Calculated properties

Compound & Symmetry & System & Method & Remark & Average volume per atom [Å³ per atom] & experiment \\
\hline
strontium magnesium molybdate & I4/m & - & r2SCAN+D3(BJ) & - & 12 & Sr2MgMoO6 (P-1): volume 12.29 Å³/atom (diffraction) \\
TiRuO3 & R3c & uniaxial strain ε = +2% along [0001] & MACE-MPA-0 (machine-learned potential) & - & 10 & - \\
tetragonal lead titanate & P4mm & - & MACE-MPA-0 (machine-learned potential) & doubtful: it relaxed to a cell whose proportions differ from the given one's by over 8% & 14 & volume 12.67 Å³/atom (158 K, diffraction) \\
YScIn2N4 & C2/m & - & DFT (LDA) & - & 12 & - \\
Pd3Cu & Cmmm & (001) in-plane biaxial strain of +0.8% & MEAM (force field) & - & 14 & - \\
SnZr2CGe2 & I-4m2 & (001) in-plane biaxial strain of -3% & LAK & - & 24 & - \\
V3MoO6 & R3 & - & PET-OMat-S (machine-learned potential) & - & 11 & - \\
Hf2ZrO6 & P-3m1 & pressurized to 10 GPa & DFT-PBEsol & - & 10 & - \\
LiAgP2Te6 & C2 & - & DFT-PBEsol & - & 28 & - \\
1T-HfS2 & P-3m1 & +2% uniaxial strain along [1-100] & MACE-MPA-0+D3(BJ) (machine-learned potential) & - & 22 & - \\
Ru3Cu3Al2 & R-3m & - & DFT-PBE & - & 13 & - \\
KH2PO3S & Cm & (010) in-plane biaxial strain of -0.5% & PET-MAD-S 1.6 (machine-learned potential) & - & 14 & unstrained KH2PO3S (Cm): volume 14.40 Å³/atom (293 K, diffraction) \\
HfZrNbN3 & P-3m1 & uniaxial strain ε = +1% along [11-20] & DFT-PBE & - & 12 & - \\
GaAl2PAs2 & P3m1 & - & GFN1-xTB (tight binding) & - & 22 & - \\
NbRu & P4/mmm & uniaxial strain ε = -0.5% along [110] & SevenNet-0 (machine-learned potential) & - & 16 & unstrained NbRu (P4/mmm): volume 15.88 Å³/atom (diffraction) \\
Nb2Ti2CN3 & Cmmm & - & DFT-PBE & - & 10 & - \\
SnSiGe2 & R3m & uniaxial strain ε = -0.8% along [0001] & PET-MAD-S 1.6 (machine-learned potential) & - & 25 & - \\
hafnium germanate & P-4m2 & - & SevenNet-0 (machine-learned potential) & - & 11 & HfGeO4 (I41/a): volume 10.34 Å³/atom (diffraction) \\
bcc iron & - & - & DFT-PBEsol & - & 11 & volume 11.84 Å³/atom (diffraction) \\
SrCaTi2O6 & Fm-3m & - & rigid-ion Morse (force field) & - & 12 & - \\
copper aluminum oxide & P4mm & - & MACE-MPA-0 (machine-learned potential) & - & 12 & CuAlO2 (R-3m): volume 10.04 Å³/atom (diffraction) \\
Ti5Mo2C3N4 & Imm2 & (100) in-plane biaxial strain of -1.5% & PET-OMAD-S (machine-learned potential) & - & 9 & - \\
delta-MoN & P63mc & -1% uniaxial strain along [0001] & DFT-PBEsol & - & 10 & unstrained MoN (P63mc): volume 10.01 Å³/atom (diffraction) \\
ZrTa2 & I4/mmm & uniaxial strain ε = +1.5% along [001] & DFT-PBEsol & - & 19 & - \\
KLaHfO4 & P4/nmm & - & MACE-MPA-0 (machine-learned potential) & - & 16 & - \\
Hf2ZrWC4 & C2/m & -1.5% biaxial strain in the (100) plane & DFT-PBEsol & - & 11 & - \\
AlGaP2 & R3m & - & RPBE & - & 22 & - \\
Sr3CoFe2O6 & P4/mmm & - & DFT-PBEsol & - & 13 & - \\
Zn2Sn3O8 & C2/m & pressurized to 3 GPa & DFT-PBEsol & - & 12 & - \\
KBiTi2O6 & Fm-3m & - & PET-MAD-S 1.6 (machine-learned potential) & - & 12 & - \\
Li4AgCl5 & Immm & - & PW91 & - & 18 & - \\
HfSi & Cmmm & - & DFT-PBE & - & 18 & HfSi (Pnma): volume 16.97 Å³/atom (diffraction) \\